Calculated properties

compound  space group  case  method  remark  result  experiment
Zn3P2O8  C2/c  uniaxial [010] strain of +0.8%  DFT (PBE)  -  calculated band gap 3.42 eV  -
Mg2ZnO3  P-3m1  -1.2% biaxial strain in the (0001) plane  PBE0@PBE  -  calculated band gap 5.72 eV  -
PtSi  Pm-3m  at 12 GPa  DFT (PBE)  -  density of states within about 0.2 eV of the Fermi level 0.311 states/eV per atom; mean Fermi velocity 10.61 10⁵ m/s; enthalpy relative to the Pnma structure 402.3 meV/atom  -
Sr2RuNbO6  P4/mmm  +1.6% biaxial strain in the (110) plane, other dimensions held  DFT (PBE)  -  net magnetic moment 0.12 μB/atom  -
MgCdGa4O8  F-43m  -2% biaxial strain in the (001) plane  HSE06@PBE  -  calculated band gap 3.68 eV  -
hexagonal diamond tin  -  P63/mmc before relaxation  r2SCAN meta-GGA  -  calculated band gap 0.00 eV  Sn (Fd-3m): band gap = 0 eV (at an unstated temperature)
SnPtS2Se2  P3m1  +3.38% shear strain between [11-20] and [0001]  rev-vdW-DF2  -  mean distance to the nearest neighbour 2.550 Å; shortest distance from Sn to its first shell of neighbours 2.604 Å; longest distance from Sn to its first shell of neighbours 2.709 Å  -
FeRh2Pd  P4mm  on the lattice of FeCo2Pd  WC  -  net magnetic moment 0.59 μB/atom  -
AlV6As  Pm-3  -  SevenNet-l3i5 (machine-learned potential)  -  volume 13.7 Å³/atom  -
L12 PdCu3  Pm-3m  -  DFT (PBEsol)  -  density 10.12 g/cm³; mean distance to the nearest neighbour 2.583 Å; lattice constant a 3.653 Å; mean distance from the Pd site to its 12 nearest neighbours 2.583 Å  a = 3.65 Å (L1_2)
CuNi  Pm-3m  -  r2SCAN meta-GGA  -  net magnetic moment 0.13 μB/atom  -
Hg3Os4Si3  C2/m  -  DFT-LDA  -  volume 16.6 Å³/atom  -
ordered Sn0.2Si0.8C  P3m1  -  PET-OMAD-S (machine-learned potential)  -  lowest optical phonon at the zone centre (negative if imaginary) 99.51 cm⁻¹  -
chromium antimonide  P63/mmc  at p = 7.5 GPa  DFT (PBEsol)  -  calculated band gap 0.00 eV  CrSb (P63/mmc) at ambient pressure: band gap = 0 eV (a metal, no gap)
Ta3Nb5N8  P3m1  -1.5% biaxial strain in the (0001) plane  PET-OMat-S (machine-learned potential)  -  volume 10.8 Å³/atom  -
CuSnO2  -  sheet, +2% uniaxial strain along a shortest lattice vector, other dimensions held  DFT (PBEsol)  -  energy relative to the unstrained cell 2.963 meV/atom  -
orthorhombic tridymite (silicon dioxide)  C2221  uniaxial [001] strain of +1%  non-SCC DFTB (tight binding)  -  energy relative to the unstrained cell 0.148 meV/atom; uniaxial stress, positive in tension 0.318 GPa  -
ordered Sc0.75Al0.25N  C2/m  -  PET-OMAD-S+D3(BJ) (machine-learned potential)  -  formation energy -1.98 eV/atom  -
vanadium monoselenide  Fm-3m  initially in the B1 phase  SCAN  not the ground state; doubtful: it includes the strain energy of another functional's geometry  formation energy -0.83 eV/atom  -
Sc3LaN4  Cmmm  P-1 site ordering  PET-OMAD-S (machine-learned potential)  -  formation energy -1.66 eV/atom  -
Ge3Si3N8  Cc  +1.5% biaxial strain in the (001) plane  DFT (PBE)  -  volume 12.0 Å³/atom  -
CdCl2  R-3m  -  r2SCAN+rVV10  -  volume 24.7 Å³/atom  volume = 24.94 Å³/atom (diffraction)
ordered W0.5Mo0.5  Amm2  uniaxial [010] strain of +1.5%  DFT (PBEsol)  -  density of states within about 0.2 eV of the Fermi level 0.536 states/eV per atom; energy relative to the unstrained cell 4.374 meV/atom; uniaxial stress, positive in tension 6.057 GPa  -
ordered GaP0.6As0.4  R3m  -1.5% equibiaxial strain in (0001)  r2SCAN meta-GGA  -  calculated smallest direct gap 1.359 eV  GaP0.6As0.4 (alloy, F-43m): smallest direct gap = 2.16 eV (polycrystal, 1e+17 carriers per cm³, 300 K, electroreflectance)